Calculated properties

[AM05] PtSi (P63mc): cell volume per atom = 18.9 Å^3/atom; vs experiment: PtSi (Pnma): volume = 14.79 Å³/atom (diffraction)
[DFT (LDA)] In₂TeS (Ama2), at 6 GPa: distance from indium to the furthest atom in its first coordination sphere = 3.998 Å, (V − V_0)/V_0 = -13.25 %
[DFT-PBE] Sr₈K₂Si₃S₅ (Fmm2), at 1.5 GPa: cell volume per atom = 28.8 Å^3/atom
[DFT (r2SCAN)] fluorite-type cobalt disilicide (remark: without LO-TO splitting): highest optical phonon frequency at Γ = 348 1/cm
[PET-OMAD-S (machine-learned potential)] MoNbSi₄ (Cmme): minimum optical phonon frequency ω_min at the Γ point (imaginary modes negative) = 133.6 1/cm
[rSCAN] MgLi₂Si₂O₆ (R3̄) (remark: doubtful: it includes the strain energy of another functional's geometry): heat of formation = -2.62 eV per atom
[HSE06@PBE] Zn₂MgO₃ (P3m1), -4.5% (101̄0) biaxial strain: calculated VBM–CBM gap = 2.84 eV; vs experiment: Zn2MgO3 (alloy, P63mc): band gap = 3.99 eV (film, optical transmission)
[PET-OMat-S (machine-learned potential)] K₂GeBr₆ (Fm3̄m): minimum optical phonon frequency ω_min at the Γ point (imaginary modes negative) = -28.41 1/cm
[DFT (LDA)] Mo₂S₃Se (P3m1), -1.5% (0001) biaxial strain: hole eff. mass (directional harmonic avg.) = 0.852 m_e
[MACE-MPA-0 (machine-learned potential)] α-lithium oxide: cell volume per atom = 8.4 Å^3/atom; vs experiment: volume = 8.26 Å³/atom (diffraction)
[SCAN] In2Al3P3As2 (R3m): hole eff. mass (directional harmonic avg.) = 0.268 m_e
[PET-OMat-S (machine-learned potential)] Sn₃Ge₅ (P3m1): heat of formation = 0.08 eV per atom
[vdW-DF-cx] SnGeSe₄ (P2/m), -1.5% (100) biaxial strain: calculated VBM–CBM gap = 0.00 eV
[MACE-MPA-0 (machine-learned potential)] Ruddlesden-Popper CoLa₂O₄ (I4/mmm): minimum optical phonon frequency ω_min at the Γ point (imaginary modes negative) = 44.34 1/cm
[MACE-MPA-0 (machine-learned potential)] WC-type zirconium monotelluride, +0.75% (0001) biaxial strain: cell volume per atom = 23.7 Å^3/atom; vs experiment: unstrained ZrTe (P-6m2): volume = 23.68 Å³/atom (diffraction)
[PET-OMAD-S (machine-learned potential)] GaInHgTe₄ (I4̄), +0.75% (001) biaxial strain (remark: without LO-TO splitting): highest optical phonon frequency at Γ = 200 1/cm
[DFT (r2SCAN)] GaInSeTe (P3m1): calculated E_g^dir = 0.389 eV
[PET-OMat-S (machine-learned potential)] Sn₂AuCu₂In (I4mm): heat of formation = -0.03 eV per atom
[PBE0] 2H-SiGe, +2.4% equibiaxial strain in (112̄0), other strain components zero: calculated E_g^dir = 1.629 eV
[DFT-PBE] Al₁₀MoW (P312), -2% (0001) biaxial strain: D(E) averaged from about 0.4 eV below to about 0.4 eV above E_F = 0.185 states/eV per atom, E(ε) − E(0) = 11.58 meV atom⁻¹, mean biaxial stress (tension positive) = -6.134 GPa
[HSE06@PBE] SnHfSr₂O₆ (I4/m): calculated VBM–CBM gap = 6.32 eV
[DFT-PBE] AuTe2I (Pmma), -2% biaxial strain in the (001) plane: cell volume per atom = 31.9 Å^3/atom; vs experiment: unstrained AuTe2I (Pmma): volume = 30.24 Å³/atom (diffraction)
[DFT (LDA)] AuGaTe2 (P3m1), -2% biaxial strain in the (0001) plane (remark: doubtful): average electron speed at the Fermi level = 3.693 10⁵ m/s
[DFT-PBEsol] sodium ferrite (NaFeO₂) (C2/m): cell volume per atom = 10.4 Å^3/atom; vs experiment: NaFeO2 (Pna21): volume = 13.60 Å³/atom (diffraction)
[DFT (LDA)] Y2ScInN4 (Pmmm): hole eff. mass (directional harmonic avg.) = 0.314 m_e
[DFT-PBEsol] Al₂Ti₄CN (P3̄m1), +1.5% (0001) biaxial strain: D(E) averaged from about 0.2 eV below to about 0.2 eV above E_F = 0.425 states/eV per atom, E(ε) − E(0) = 5.547 meV atom⁻¹, mean biaxial stress (tension positive) = 4.486 GPa
[DFT (LDA)] Ge₂CO₂ (I4̄m2), -1.6% (001) biaxial strain: E(ε) − E(0) = 5.815 meV atom⁻¹, mean biaxial stress (tension positive) = -5.179 GPa
[SCAN] strontium nickel tungstate (Sr₂NiWO₆) (P4/mbm) (remark: doubtful: it includes the strain energy of another functional's geometry): energy relative to the I4/m ordering = 123.1 meV atom⁻¹
[DFT-PBEsol] Ge₉Si (I4̄m2), +2.4% equibiaxial strain in (001), other strain components zero: E(ε) − E(0) = 11.66 meV atom⁻¹, mean biaxial stress (tension positive) = 3.469 GPa
[DFT-PBE] Cd₂AsCl (P3m1), at 3 GPa: cell volume per atom = 26.2 Å^3/atom
[PBE+D3(BJ)] WVS3Se (P3m1), +1.6% biaxial strain in the (0001) plane: cell volume per atom = 18.1 Å^3/atom
[DFT-PBEsol] Ga₂TeSe, ultrathin sheet, uniaxial Δa/a_0 = +2%, with a the shortest lattice vector: calculated VBM–CBM gap = 1.16 eV